{"formula": "Sr₂HgN₂", "sg": "I4/mmm", "xc": "DFT (r2SCAN)", "calculated band gap [eV]": 0.47}
{"formula": "zinc-blende AlP", "sg": "F-43m", "case": "+0.8% uniaxial strain along [001]", "xc": "GW (G0W0 from PBE)", "calculated band gap [eV]": 2.33, "lab value": "unstrained AlP (F-43m): band gap = 2.45 eV (300 K)"}
{"formula": "wurtzite AlAs", "xc": "DFT (r2SCAN)", "calculated band gap [eV]": 2.11, "lab value": "AlAs (cubic, F-43m): band gap = 2.16 eV (indirect)"}
{"formula": "LuAsO₃", "sg": "R3̄c", "xc": "HSE06@PBE", "calculated band gap [eV]": 1.09}
{"formula": "antifluorite K₂S", "case": "under 8 GPa pressure", "xc": "r²SCAN+D3(BJ)", "calculated band gap [eV]": 3.41}
{"formula": "BN", "sg": "Fmm2", "xc": "DFT (LDA)", "calculated band gap [eV]": 3.25, "lab value": "BN (phase not stated): band gap = 6.4 eV (300 K, indirect)"}
{"formula": "BGaP₂", "sg": "P4̄m2", "xc": "HSE06@PBE", "calculated band gap [eV]": 1.07}
{"formula": "TaTiCo6", "sg": "P-6m2", "xc": "DFT (LDA)", "calculated band gap [eV]": 0.00}
{"formula": "CdPb2S2Se", "sg": "I4/mmm", "xc": "r²SCAN+rVV10", "calculated band gap [eV]": 0.29}
{"formula": "rock-salt NaCl", "sg": "Fm3̄m", "case": "under uniaxial strain of +1.6% in the [110] direction", "xc": "PW91", "calculated band gap [eV]": 5.13, "lab value": "unstrained NaCl (Fm-3m): band gap = 8.81 eV"}
{"formula": "cubic Li₃Bi", "xc": "MS2", "calculated band gap [eV]": 0.36, "lab value": "band gap = 0.7 eV (thermal gap)"}
{"formula": "calcite-type MgCO₃", "case": "-0.8% isotropic strain within the (101̄0) plane", "xc": "DFT-PBEsol", "calculated band gap [eV]": 4.98}
{"formula": "half-Heusler ScPdSb", "case": "under 6 GPa pressure", "xc": "GW (G0W0 from PBE)", "calculated band gap [eV]": 0.50, "lab value": "ScPdSb (F-43m) at ambient pressure: band gap = 0.23 eV"}
{"formula": "rhombohedral KNbO₃", "sg": "R3m", "case": "-1.5% isotropic strain within the (0001) plane", "xc": "HSE06@PBE", "calculated band gap [eV]": 3.90}
{"formula": "MgCaO₂", "sg": "R3̄m", "xc": "GW (G0W0 from PBE)", "calculated band gap [eV]": 6.41}
{"formula": "Ru₂Ir", "sg": "P3̄m1", "xc": "r²SCAN+rVV10", "calculated band gap [eV]": 0.00}
{"formula": "LuAuGe", "sg": "P6₃mc", "case": "+4.5% (0001) biaxial strain, out-of-plane dimension fixed", "xc": "DFT-PBE", "calculated band gap [eV]": 0.00}
{"formula": "fcc Al", "case": "under 5 GPa pressure", "xc": "DFT (LDA)", "calculated band gap [eV]": 0.00, "lab value": "Al (Fm-3m) at ambient pressure: band gap = 0 eV (a metal, no gap)"}
{"formula": "rhombohedral Al₄C₃", "sg": "R3̄m", "case": "under 16 GPa pressure", "xc": "DFT (r2SCAN)", "calculated band gap [eV]": 1.66, "lab value": "Al4C3 (R-3m) at ambient pressure: band gap = 2.0 eV (approximate value)"}
{"formula": "cubic CdTe", "case": "-1% isotropic strain within the (001) plane", "xc": "RPBE", "calculated band gap [eV]": 0.89, "lab value": "unstrained CdTe (F-43m): band gap = 1.45 eV (bulk)"}
{"formula": "orthorhombic SiS₂", "xc": "HSE06@PBE", "calculated band gap [eV]": 3.69}
{"formula": "Na3As-type Na₃Sb", "xc": "GW (G0W0 from PBE)", "remark": "doubtful: differences from other cells or methods may come from unequal k-meshes, smearings or other settings", "calculated band gap [eV]": 1.04, "lab value": "band gap = 1.1 eV (hexagonal, Na3As type, n-type)"}
{"formula": "ordered Ga₀.₅Al₀.₅N", "sg": "R3̄m", "case": "under uniaxial strain of -0.8% in the [0001] direction", "xc": "DFT-PBEsol", "calculated band gap [eV]": 2.36}
{"formula": "B₂SbP", "sg": "P4̄m2", "xc": "DFT (LDA)", "calculated band gap [eV]": 0.63}